DFT results

| formula | symmetry | system | theory | remark | result | expt. |
|---|---|---|---|---|---|---|
| Ta4N5 | - | (100)-oriented film, ca. 14 Å thick | DFT (PBEsol) | - | lattice constant a 4.259 Å; unit-cell parameter b 6.821 Å; average nearest-neighbor distance 2.056 Å; thickness between the outermost atoms 13.13 Å | - |
| tetragonal UNi2P2 | #139 | neutral P monovacancy, 25-atom simulation cell, with respect to the elemental phases | DFT-LDA | - | E_form 2.64 eV | - |
| orthorhombic YGe3 (100) surface | #63 | 10.0 Å slab | DFT (PBEsol) | - | mean density of states in a window of roughly ±0.2 eV centred on EF 0.635 states/eV per atom | - |
| monoclinic HfW3Mo4N8 | #6 | C dopant on a N site (site 5 of 8), dopant: C, 12.5% | HSE06 hybrid DFT | - | mean density of states in a window of roughly ±0.4 eV centred on EF 0.268 states/eV per atom | - |
| Fe5Si | P4/mmm | (110) surface, 7.9 Å film | HSE06 hybrid DFT | - | WF 4.62 eV | - |
| YbPb3 | Pm-3m | (111) surface, 5.6 Å film | HISS+SOC | - | theoretical electronic band gap 0.00 eV | bulk YbPb3 (L1_2, Pm-3m): band gap = 0 eV (a metal, no gap) |
| tetragonal YNb2Pd9 | #139 | neutral Y-on-Pd antisite (site 3 of 4), 24-atom simulation cell | AM05 | - | mean density of states in a window of roughly ±0.4 eV centred on EF 0.515 states/eV per atom | - |
| monoclinic Zr3Pt4Si4 | #12 | Al dopant on a Si site (next to 6 Pt and 3 Zr), sublattice concentration 1/12 | HSE06 hybrid DFT | doubtful: it includes the strain energy of another functional's geometry | substitution energy -0.23 eV | - |
| trigonal CaMg8Y3 | #156 | Ti dopant on an Y site (next to 3 Ca, 12 Mg and 1 Y), sublattice concentration 1/9 | HSE06 hybrid DFT | doubtful | net spin magnetisation per cell 2.82 Bohr magnetons | - |
| Sr2CuO3 | Immm | - | r2SCAN meta-GGA | - | lattice constant a 3.510 Å; unit-cell parameter b 3.928 Å; lattice parameter c 12.59 Å | a = 3.496 Å (X-ray powder diffraction, on the paper's own axes) |
| Y2Ni4Ge3Si | P-4m2 | Au substituting for Ni (site 2 of 3), 1 in 16 | DFT (PBEsol) | - | substitution energy 0.44 eV | - |
| tetragonal GaAl5P6 | #115 | - | r2SCAN meta-GGA | - | lattice constant a 3.873 Å; lattice parameter c 16.41 Å | - |
| orthorhombic ZrMoSi (010) surface | #62 | 5.2 Å slab | HSE06 hybrid DFT | doubtful: it includes the strain energy of another functional's geometry | γ_surf 2.80 J/m2 | - |
| monoclinic In5As3S3 | #6 | neutral In monovacancy (next to 3 As and 1 S), 33-atom simulation cell, with respect to the elemental phases | r²SCAN+rVV10 | - | E_form 3.84 eV | - |
| Ba2AlTe4 | P21/m | As substituting for Te (site 1 of 3), 1 in 16 | DFT (PBEsol) | doubtful | mean density of states in a window of roughly ±0.4 eV centred on EF 0.244 states/eV per atom | - |
| In4Ga2AlP7 | R3m | neutral In vacancy (site 4 of 4), 42-atom cell | OFR2 | doubtful: the moment doesn't fit the electron count, so bands are partly filled on this k-mesh | theoretical gap between the highest occupied and lowest unoccupied levels 0.000 eV | - |